Rb4I3BrF4 (space group Amm2) / r2SCAN+D3(BJ)-ATM / volume 29 Å³/atom
TaW3Mo4 (space group Pmmm) / PET-OMat-S (machine-learned potential) / volume 16 Å³/atom
Ba2C (space group P4/nmm) / DFT-HSE06 / volume 49 Å³/atom
Cd3Nb (space group Pm-3m) / DFT-PBEsol / volume 19 Å³/atom; vs measured: volume = 18.72 Å³/atom (diffraction)
FeSrCs2O6 (space group Fm-3m) / DFT-r2SCAN (remark: not the ground state) / volume 17 Å³/atom
In3AlSe6 (space group R3), -1.5% biaxial strain in the (0001) plane / DFT-r2SCAN / volume 24 Å³/atom
Sn2S3 (space group C2/m) / DFT (LDA) / volume 22 Å³/atom; vs measured: Sn2S3 (Pnma): volume = 23.34 Å³/atom (diffraction)
ZnSnSe2 (space group R3m), at 2 GPa / r2SCAN+D3(BJ) / volume 26 Å³/atom
alpha-Zr2N2S, -1.6% uniaxial strain along [0001] / MACE-MPA-0+D3(BJ) (machine-learned potential) / volume 14 Å³/atom; vs measured: unstrained Zr2N2S (P-3m1): volume = 14.43 Å³/atom (diffraction)
Pt4Ti2HfAs4 (space group I-42m) / PET-MAD-S 1.6 (machine-learned potential) / volume 20 Å³/atom
NbHfC2 (space group P-6m2) / DFT-r2SCAN / volume 14 Å³/atom
SnZr4C2Se (space group P-6m2) / TPSS / volume 17 Å³/atom
SnRaF6 (space group R-3), at 3 GPa / DFT-PBEsol / volume 14 Å³/atom
SnPbSc2O6 (space group R-3) / BLYP / volume 15 Å³/atom
AlInHg2I4 (space group P1), +0.75% biaxial strain in the (001) plane / DFT-r2SCAN / volume 41 Å³/atom
In6PSb5 (space group C222) / Hartree-Fock / volume 34 Å³/atom
BrF5 (space group Cmc21) / r2SCAN+D3(BJ) / volume 15 Å³/atom
Nb3TaAsP3 (space group Pmm2) / DFT-PBEsol / volume 16 Å³/atom
Ir2Mo (space group Cmcm) / DFT-PBEsol / volume 14 Å³/atom
V4B2SnGe (space group P-6m2) / r2SCAN-L / volume 13 Å³/atom
Sn3Fe3Ru3TiHf2 (space group Imm2) / SevenNet-0 (machine-learned potential) / volume 16 Å³/atom
LuMoO4Br (space group P-1), -0.8% uniaxial strain along [001] / DFT-PBEsol / volume 17 Å³/atom
GaInNa2S4 (space group I-4) / DFT-r2SCAN / volume 25 Å³/atom
InIrY2 (space group P4/mmm) / PET-OMAD-S (machine-learned potential) / volume 23 Å³/atom